Calculated properties

WTaO₄ (space group P4̄2₁m), uniaxially strained by +3% along [100]
functional: PET-OMat-S (machine-learned potential)
volume per atom: 12.6 Å³/atom

Sb2OTe2, sheet, +1.5% biaxial strain in its plane
functional: HSE06@PBE
electron affinity χ: 3.47 eV

orthorhombic NiGe (space group Pnma)
functional: DFT (PBEsol)
density: 8.331 g/cc
avg. NN distance rNN: 2.322 Å
unit-cell edge length a: 5.316 Å
length of lattice vector b: 3.436 Å
cell length c: 5.733 Å
average nearest-neighbor distance at the 6-coordinate Ni site: 2.405 Å
expt.: a = 5.4, b = 3.45, c = 5.85 Å (powder, X-ray diffraction, on the paper's own axes)

GaAl₃Sb₄ (space group P4̄3m), pressurized to 6 GPa
functional: B3LYP
calculated direct band gap: 1.909 eV

TiZrBa₂O₆ (space group P4/mmm), under biaxial strain of +0.5% in the (100) plane
functional: DFT (PBEsol)
remark: doubtful
electron band mass: 0.66 mₑ

PbBaN₂C₂S₂Cl₂ (space group Pm)
functional: DFT (PBEsol)
electron band mass: 0.80 mₑ

InGa₂PBi₂ (space group I4̄m2), uniaxially strained by -1% along [100]
functional: SevenNet-0 (machine-learned potential)
volume per atom: 30.1 Å³/atom

wurtzite MgSe
functional: PBE+D3(BJ)
static k value: 7.0

SnO (space group Cmce), starting from Cmca polymorph 1
functional: r²SCAN+D3(BJ)
volume per atom: 17.8 Å³/atom
expt.: SnO (P4/nmm): volume 17.48 Å³/atom (diffraction)

NbWSe4 (space group Cm)
functional: rev-vdW-DF2
density of states within about 0.2 eV of the Fermi energy: 0.516 states/eV per atom

Al₄ZnMgO₈ (space group F4̄3m), ε_biax = +3.6% in the (001) plane, all other strains zero
functional: rigid-ion Morse (force field)
strain energy per atom: 32.05 meV/atom
avg. in-plane stress (+ = tension): 13.96 GPa

NbRuSr₂O₆ (space group P4/mmm)
functional: SCAN
remark: doubtful: it includes the strain energy of another functional's geometry
formation energy per atom: -2.64 eV/atom